{"compound": "Cu2InAlO4", "space_group": "P-3m1", "method": "PBE+D3", "me* [m0]": 0.55}
{"compound": "Al₂O₃", "space_group": "Pnnm", "system": "(010) slab, 9.7 Å slab", "experiment": "bulk Al2O3 (corundum, R-3c): band gap = 9.1 eV (300 K, normal-incidence specular reflectance)", "method": "HSE06@PBE", "calculated Eg^dir [eV]": 4.905}
{"compound": "Ga3PAsSb", "space_group": "Imm2", "method": "LDA", "me* [m0]": 0.04}
{"compound": "SrPbSi₂O₆", "space_group": "P4/mmm", "method": "PBE", "remark": "doubtful: it includes the strain energy of another functional's geometry", "formation energy per atom [eV per atom]": -2.27}
{"compound": "MoTe₂", "space_group": "P2₁/m", "system": "two-dimensional (2D) nanosheet, number of layers: 2", "experiment": "MoTe2 (1T' (monoclinic), P21/m): work function = 4.5 eV (film, UPS)", "method": "PBE+D3(BJ)", "workfunction [eV]": 4.44}
{"compound": "Heusler LuCu₂In", "system": "(110) slab, 7.0 Å slab", "method": "PBE", "density of states within about 0.2 eV of the Fermi energy [states/eV per atom]": 0.612}
{"compound": "PrH₃O₃", "space_group": "P6₃/m", "method": "MACE-MPA-0 (machine-learned potential)", "volume [Å³ per atom]": 10.1}
{"compound": "Pb₂SSe", "space_group": "P4/nmm", "method": "PET-OMAD-S (machine-learned potential)", "volume [Å³ per atom]": 27.1}